1. Fe₈Mo₃W (P3m1): r2SCAN meta-GGA lattice constant a 4.798 Å, lattice constant c 7.821 Å
2. CaCu₂Ge₂Sc (P-3m1), (11-20)-oriented surface, thickness t = 4.2 Å: MACE-MPA-0 (machine-learned potential) surface energy 1.06 J/m2
3. scheelite-type calcium molybdenum oxide (I4₁/a), point defect Ga_Mo, 1 out of 4: r2SCAN meta-GGA calculated widest gap near the Fermi level 2.555 eV, calculated gap between filled and empty levels 0.027 eV; vs lab value: undoped CaMoO4 (tetragonal scheelite, I41/a): band gap = 3.79 eV (powder, UV-vis diffuse reflectance)
4. Nb₅Ni, (010) thin film, approximately 13 Å thick, {110} in cubic notation, with vanadium replacing the outermost niobium: DFT (PBEsol) work function 4.48 eV
5. Ge₂Sn (Imma), (110)-oriented surface, 8.0-Å-thick slab passivated with hydrogen: r2SCAN+rVV10 ionization energy 4.93 eV
6. CsCu₄Se₃ (P4/mmm): HSE06 hybrid DFT density of states within about 0.4 eV of the Fermi level 0.338 states/eV per atom
7. Ru2PtNiAl4 (P4/mmm), (110) surface, 10.6 Å film: r2SCAN meta-GGA calculated band gap 0.00 eV
8. Mo₅Pt₄ (I4/mmm), (110)-oriented surface, thickness t = 11.8 Å: optPBE-vdW calculated band gap 0.00 eV